Within r2SCAN, the (001) Nb3B2 surface (P4/mbm) is found to have a surface energy of 3.49 J/m².
Within G0W0 with spin-orbit coupling, beta-lead(II) oxide (Pbcm) is found to have a theoretical band gap of 3.08 eV. When PbO (Pbcm) is measured, the band gap is 2.67 eV (orthorhombic, 300 K, indirect).
Al6Mn (Cmcm) was studied in r2SCAN, where its volume equals 15.2 Å³ per atom.
Within r2SCAN, Ru2MnAl (Fm-3m) is found to have an energy of formation of -0.49 eV per atom.
Within HSE06, bismuth oxide (P-3m1) is found to have a theoretical least direct gap of 2.43 eV. Measurements on Bi2O3 (β, tetragonal, P-421c) find a band gap of 2.58 eV.
Within HSE06, chalcopyrite CuAlSe2 (I-42d) is found to have a theoretical band gap of 2.28 eV. Experiment gives it a band gap of 2.65 eV.
Within r2SCAN, CsCO2N4 (P-1) is found to have a density of 3.16 g/cm³, an energy above competing phases of 674 meV/atom and a cohesive energy of 4.32 eV/atom.
The (100) surface of Zn2Sn2As3P (C2) was studied in r²SCAN+rVV10, where its surface energy equals 0.88 J/m².
Within r2SCAN, SnHgRb2Te4 (I-42m) is found to have a net moment of 0.00 μB per atom.
Within r²SCAN+DMFT at 600 K with no U on the anions and a fixed double counting, Ba2YCu4O8 (Cmmm) (double counting: fixed, bands: r2scan, kelvin: 600) is found to have a magnetic ions' share of the states at the poorer edge of the gap by DMFT, taken as 0 if there is no gap or a wide band sets it of 0.00 %.
Ti8AlC4 (I4/m) was studied in r2SCAN, where its density equals 4.36 g/cm³, its energy above competing phases equals 34 meV/atom, its cohesive energy equals 6.25 eV/atom and its states at Fermi level equals 0.59 per eV per atom.
The (100) surface of Cs3Te22 (I4/m) was studied in r2SCAN, where its work function equals 4.71 eV.
SnMnCo2 (Fm-3m) was studied in r2SCAN, where its largest atomic moment equals 3.40 μB, its magnetisation equals 1.15 T, its size of the spin polarisation at Fermi level equals 29 % and its lead of parallel spins over the best other order equals 103 meV per magnetic atom. Experimentally, SnMnCo2 (Fm-3m) has an ordered moment of 3.6 μB (L2_1, for Mn). Experimentally, SnMnCo2 (Fm-3m) has a saturation magnetisation of 0.993 T (298 K, effective magnetisation, includes small anisotropy contribution; 100 nm film, ferromagnetic resonance).
Within r2SCAN, YMn2Pd9 (P4/mmm) is found to have a net moment of 0.00 μB per atom.
Within r²SCAN+rVV10, CuFe2GaTe4 (I-42m) is found to have a bulk modulus of 53 GPa.
Within r²SCAN+rVV10, Ga2AgAsSe2 (I-4m2) is found to have a volume of 23.9 Å³ per atom.
Within r2SCAN, the (110) Au2Sc surface (I4/mmm) is found to have a surface energy of 1.20 J/m².
Within r²SCAN+rVV10, SnGa4Sb2Se (I-4) is found to have an energy of formation of -0.21 eV per atom.
Within r²SCAN+rVV10, Ga3Pd2La (P6/mmm) is found to have a shear modulus of 54 GPa and a Young's modulus of 141 GPa.
Within r²SCAN+U, Ti9Li4O20 (I4_1/a) is found to have a shear modulus of 47 GPa and a Young's modulus of 119 GPa.
orthorhombic cordierite Al4Mg2Si5O18 was studied in r2SCAN, where its density equals 2.50 g/cm³, its energy above competing phases equals 0 meV/atom and its cohesive energy equals 6.32 eV/atom. Experiment gives Al4Mg2Si5O18 (Cccm) a density of 2.5 g/cm³ (cordierite).
CdCu2SiTeS3 (Pmn2_1) was studied in HSE06, where its theoretical least direct gap equals 1.78 eV and its theoretical band gap with spin-orbit coupling equals 1.59 eV.
Within r²SCAN+rVV10, Al4ZnAs4Se (R3m) is found to have an energy of formation of -0.65 eV per atom.
Within r²SCAN+rVV10, Cd2SrCl6 (P-31m) is found to have a shear modulus of 12 GPa and a Young's modulus of 33 GPa.
InMg2AgSe4 (Cm) was studied in r²SCAN+rVV10, where its net moment equals 0.00 μB per atom.
Within r2SCAN, TaHfC2 (R-3m) is found to have a volume of 11.7 Å³ per atom.
gallium antimonide-I was studied in r²SCAN+rVV10, where its density equals 5.59 g/cm³, its energy above competing phases equals -206 meV/atom and its cohesive energy equals 3.12 eV/atom. Experiment gives it a density of 5.62 g/cm³ (zincblende) and a cohesive energy of 139 kcal/mol (four-coordinate structure).
InGeTe (R-3m) was studied in r2SCAN, where its energy of formation equals -0.28 eV per atom.
VMgO3 (Cmcm) was studied in r²SCAN+DMFT on the frontier bands at 600 K, paramagnetic, where its gap of the paramagnet by DMFT on the frontier bands equals 3.97 eV and its lasting local moment by DMFT on the frontier bands equals 1 μB.
Within r2SCAN, rock-salt lanthanum antimonide (non-spin-polarized) is found to have a density of 6.12 g/cm³, a cohesive energy of 4.77 eV/atom and a states at Fermi level of 0.059 per eV per atom. As measured, LaSb (Fm-3m) has a cohesive energy of 913 kJ/mol, or 4.73 eV per atom (heats of formation).
Within r2SCAN, BiPd (P6_3/mmc) is found to have a density of 11.57 g/cm³, an energy above competing phases of -47 meV/atom, a cohesive energy of 3.49 eV/atom and a states at Fermi level of 0.42 per eV per atom. In the lab, it shows a density of 11.88 g/cm³ (sobolevskite, X-ray density).
BiGeTe3 (R-3) was studied in optB86b-vdW, where its volume equals 33.5 Å³ per atom.